Simulation summary

* (010)-oriented Al1 Ba2 Zn2 surface (space group C2/m, No. 12), 9.9 Å thick: PBEsol workfunction 2.66 eV
* fergusonite YTaO$_{4}$ (space group C2/c, No. 15), Pd$_{\mathrm{Ta}}$ defect, 1 out of 4: vdW-DF-cx cell spin magnetic moment 1 Bohr magnetons, maximum spin magnetic moment on a single atom 0.271 Bohr magnetons
* (11$\bar{2}$0)-oriented Co3 Fe1 Ni4 surface (space group R3m, No. 160), 3.7 Å thick: PBEsol workfunction 4.58 eV
* FrRb2TaTe4 (space group I-42m), neutral Ta vacancy, 32-atom cell: r²SCAN average outward displacement of the defect's nearest neighbors -0.606 Å, largest host-atom relaxation distance 0.809 Å
* Hf3 N5 Zr2 (space group I4/mmm, No. 139), O$_{\mathrm{N}}$ defect (next to 1 Hf and 5 Zr), 1 out of 25: PBEsol density of states within about 0.4 eV of the Fermi energy 0.321 states/eV per atom
* ZrI2, neutral I vacancy (site 2 of 2) in a sheet, 36-atom cell: HSE06 (remark: doubtful) CBM depth below vacuum 3.55 eV
* (101)-oriented As2 Sb1 Sn4 surface (space group I$\bar{4}$2m, No. 121), 10.5 Å thick: PBEsol density of states within about 0.2 eV of the Fermi energy 0.524 states/eV per atom
* P12 Ru4 Y1 (space group Im$\bar{3}$, No. 204): TPSS (remark: doubtful: it includes the strain energy of another functional's geometry) ΔE$_{f}$ -0.61 eV per atom
* Ca2 Sr1 Zn3 (space group P4/mmm, No. 123): vdW-DF3-opt2 (remark: doubtful: it includes the strain energy of another functional's geometry) ΔE$_{f}$ -0.27 eV per atom
* Na4 Se4 Sn1 (space group P$\bar{4}$2$_{1}$c, No. 114): PBEsol a 8.128 Å, c 7.252 Å, ρ 3.650 g cm⁻³, average nearest-neighbor distance 2.704 Å, shortest interatomic distance 2.544 Å; vs observed: a = 8.167 Å (single crystal, 296 K, single-crystal X-ray diffraction); Na4 Se4 Sn1 (tetragonal): density 3.61 g/cm³ (single crystal, calculated from X-ray cell)
* chalcopyrite MgSiAs$_{2}$, Sc$_{\mathrm{Mg}}$ defect, 1 out of 16: RS-DDH (remark: doubtful) cell spin magnetic moment 1 Bohr magnetons
* (100)-oriented perovskite SmRhO$_{3}$ surface, 5.7 Å thick: HSE06 IP 5.11 eV